Na3RuH7 (P42/mnm): calculated and measured properties

Volume: measured: 11.13 Å³/atom (diffraction) | calculated: HSE 10.79 Å³/atom; r²SCAN 10.7 Å³/atom